DFT results

HSE06 hybrid DFT predicts that the Pd-Ag-Sn compound Pd2AgSn in No. 225 has a calculated band gap of 0.00 eV.
r2SCAN meta-GGA predicts that Sc3AlN4 in Pmmn has a calculated band gap of 0.71 eV.
HSE06 hybrid DFT predicts that YAgSe2 (yttrium silver selenide) in No. 113 has a calculated band gap of 1.86 eV.
TM predicts that Sn2Ge4TeS5 in No. 6 (remark: doubtful: the gap is so narrow that the bands may be crossed or inverted) has a calculated band gap of 0.11 eV.
HISS gives a (11-20) slab of Li-Yb-Pb compound LiYbPb (~10 Å thick) a calculated band gap of 0.00 eV.
r2SCAN+SOC gives the (0 1 0) facet of Ba-Cu-Ga compound BaCu2Ga5 in No. 71 (t_film = 17.7 Å) a calculated band gap of 0.00 eV.
r2SCAN meta-GGA predicts that a (010) slab of Ti-Ir compound TiIr (~8 Å slab cut parallel to {110} of the tetragonal parent structure, with Pt occupying the outermost Ir sites) has a calculated band gap of 0.00 eV.
HSE06 hybrid DFT gives SrHfPt in P4/nmm a calculated band gap of 0.00 eV.
vdW-DF2 gives the (110) surface of CoNi3 in P4/mmm (5.2 Å film) a calculated band gap of 0.00 eV.
HSE12 predicts that the (1 0 0) facet of TiSnSb (titanium tin antimonide) in No. 70 (t_film = 8.2 Å) has a calculated band gap of 0.00 eV.
HSEsol predicts that the (100) surface of BaHAt in P4/nmm (7.1 Å film) has a calculated band gap of 3.68 eV.
r2SCAN-L predicts that the (1 1 0) facet of Zr-Ag-Al compound ZrAgAl in No. 63 (t_film = 9.1 Å) has a calculated band gap of 0.00 eV.
r2SCAN meta-GGA gives Sr6InAl in I4/mmm a calculated band gap of 0.00 eV.
HSE06 hybrid DFT predicts that the (1 1 0) facet of Mg-Zr-Rh-In compound MgZrRhIn in No. 216 (t_film = 7.0 Å) has a calculated band gap of 0.00 eV.
When CuInS2 (I-42d) is measured, the band gap is 1.5 eV (optical absorption and thermoreflectance). HSE06 hybrid DFT gives chalcopyrite copper indium sulfide in No. 122 a calculated band gap of 1.29 eV.
r2SCAN meta-GGA predicts that a (100) slab of Ba-Ca-Zn compound BaCaZn (approximately 14 Å thick, indexed in the ordered unit cell, with Sr on the outermost Ca sites) has a calculated band gap of 0.00 eV.